crystal  symmetry  case  functional  average volume per atom [Å³ per atom]  observed
C2 Hf1 Si1  Pmc2_1  ε_biax = -3.6% in the (001) plane  BLYP  13  -
Mg4RhPd2Au  R-3m  +1% uniaxial strain along [0001]  HISS+SOC  16  -
Sc1 Sn1  Cmcm  -  PET-OMAD-S (machine-learned potential)  23  -
Ir3 V2  Immm  under 12 GPa  r2SCAN+SOC  13  -
Ge1 Nb1 Ru1  P-6m2  -  PET-OMAD-S (machine-learned potential)  15  -
Ge1 Si1  R-3m  -  DFT-LDA  21  -
half-Heusler YbPtSb  -  -  PET-OMat-S (machine-learned potential)  23  -
Hf2CSi  Pmn21  -  MS1  16  -
beta-Sn  -  -  HSE  27  volume = 27.06 Å³/atom (298 K, diffraction)
Ag4 In1 Sb4 Sn3  Pm  -  PET-OMat-S (machine-learned potential)  25  -
Al1 Au1  Pm-3m  -  r²SCAN  16  -
Ca1 In2 Mg6  P4/mmm  -  HSE  25  -
Ba1 Br6 Ni1 Zn1  P312  -  WC  30  -
zinc-blende AlP  F-43m  +1.2% strain applied along the [111] axis  r²SCAN  21  -
Se1 Sn4 Te4 Zn1  I4mm  -  HISS  30  -
Au2 Pd1 Zn2  R-3m  under 4.5 GPa  GGA-PBEsol  15  -
Br6 Li1 Rb1 Te1  P312  -  HISS  37  -
Al1 N4 Sc3  Pm-3m  ε_biax = +1.5% in the (001) plane  r²SCAN  11  -
antiperovskite Sr3PbO  Pm-3m  -  MACE-MPA-0+D3(BJ) (machine-learned potential)  27  volume = 27.32 Å³/atom (diffraction)
O2 Sn1  Fddd  -  rigid-ion Morse (force field)  13  O2 Sn1 (P42/mnm): volume = 11.91 Å³/atom (diffraction)
Cu4 Ti3  I4/mmm  ε_biax = -1% in the (001) plane  GGA-PBEsol  13  unstrained Cu4 Ti3 (I4/mmm): volume = 13.86 Å³/atom (diffraction)
Ag3SbO4  P-43n  -2% uniaxial strain along [110]  BEEF-vdW  16  -
Al3 As3 Ga1 Sb1  R3m  -2.4% strain applied along the [1-100] axis  PET-OMAD-S (machine-learned potential)  24  -
C5 Nb1 Si4  P3m1  -  PET-OMat-S (machine-learned potential)  11  -
Br3 Cl1 Cs1 Cu2 Tl1  P1  ε_biax = +2.4% in the (001) plane  PET-MAD-S 1.6+D3(BJ) (machine-learned potential)  33  -
Fe4 Ta1 Ti1  F-43m  -  GGA-PBEsol  12  -
As2 K1 Ta1  I-42d  ε_biax = +0.8% in the (001) plane  r2SCAN+SOC  34  -
L12 Pt3Sn  -  ε_biax = +0.5% in the (111) plane  GGA-PBEsol  16  unstrained Pt3Sn (Pm-3m): volume = 16.00 Å³/atom (diffraction)
Hg1 Mo1 O4  C2/c  ε_biax = -1.2% in the (100) plane  r²SCAN  14  unstrained Hg1 Mo1 O4 (C2/c): volume = 13.58 Å³/atom (diffraction)
Ga1 Ru2 Ti3  P4/mmm  -  GGA-PBEsol  14  -
Co2 Mn1 Pd1  P4mm  under 3 GPa  r2SCAN+rVV10  12  -
Rh1 Ti2  I4/mmm  ε_biax = -1.2% in the (001) plane  PET-OMAD-S (machine-learned potential)  15  -